Computed values

1. monoclinic FeCoB₂ (iron cobalt boride) in P2₁/m, No. 11, +2.4% shear deformation between [100] and [010]: MACE-MPA-0 (machine-learned potential) energy relative to the unstrained cell 3.068 meV/atom, shear stress 5.276 GPa
2. orthorhombic LiC (lithium carbide) in Immm, No. 71: GGA-PBE lowest optical phonon at the zone centre (negative if imaginary) 287.1 cm⁻¹, mean electronic relative permittivity 3.309, long-wavelength refractive index (mean over directions) 1.819
3. tetragonal SnCdSeTe in P4/mmm, No. 123, cell parameters taken from SnGeSeTe: GGA-PBEsol density of states within about 0.2 eV of the Fermi level 0.228 states/eV per atom, mean Fermi velocity 6.874 10⁵ m/s
4. orthorhombic intermetallic W₂Ag in Fmmm, No. 69, uniaxial strain ∥ [100]: -0.75%: EAM (force field) volume 16.8 Å³ per atom
5. tetragonal intermetallic YZn₄Al₈ in I4/mmm, No. 139: GGA-PBEsol density of states within about 0.4 eV of the Fermi level 0.442 states/eV per atom
6. orthorhombic Y₃TaO₇ (yttrium tantalum oxide) in Cmcm, No. 63, at 4 GPa: GGA-PBEsol longest distance from O to its first shell of neighbours 2.327 Å, change in volume -2.201 %
7. trigonal NbCr₂Ta₃C₆ (niobium chromium tantalum carbide) in P3, No. 143: SevenNet-0 (machine-learned potential) lowest optical phonon at the zone centre (negative if imaginary) 78.06 cm⁻¹
8. Zn3S2Se in P3m1: r²SCAN electron effective mass 0.18 electron masses
9. trigonal CV₂ in P3̄m1, No. 164: MACE-MPA-0 (machine-learned potential) formation energy -0.47 eV per atom; vs observed: CV2 (phase not stated): formation enthalpy = -147.28 kJ/mol (298 K)
10. hcp Ag in P63/mmc: LDA density of states within about 0.2 eV of the Fermi level 0.294 states/eV per atom, mean Fermi velocity 13.14 10⁵ m/s
11. cubic MgPb₂TeO₆, ε_biax = +0.75% in the (001) plane: GGA-PBEsol volume 12.8 Å³ per atom; vs observed: unstrained MgPb2TeO6 (Fm-3m): volume = 12.72 Å³/atom (diffraction)
12. low cristobalite (silicon dioxide): GGA-PBEsol bulk modulus 13 GPa; vs observed: bulk modulus = 16.4 GPa (Hill average of Brillouin-scattering elastic constants)
13. rhombohedral BaSrPI in R3m, No. 160: PET-OMAD-S (machine-learned potential) volume 36.0 Å³ per atom
14. tetragonal lead titanium oxide: GGA-PBEsol lowest optical phonon at the zone centre (negative if imaginary) 89.38 cm⁻¹, mean electronic relative permittivity 7.188, long-wavelength refractive index (mean over directions) 2.681, birefringence (extraordinary less ordinary index) -0.109; vs observed: electronic permittivity = 6.25, refractive index = 2.668 (ceramic, at 633 nm)
15. orthorhombic ordered W₀.₅Mo₀.₅Te₂ in Pmmn, No. 59, uniaxial strain ∥ [001]: +0.75%: LDA (remark: doubtful) electron effective mass 0.58 electron masses
16. tetragonal SrCaHf₂O₆ (strontium calcium hafnium oxide) in P4/mmm, No. 123: GGA-PBEsol (remark: doubtful) hole mass (harmonic mean over directions) 1.219 m_e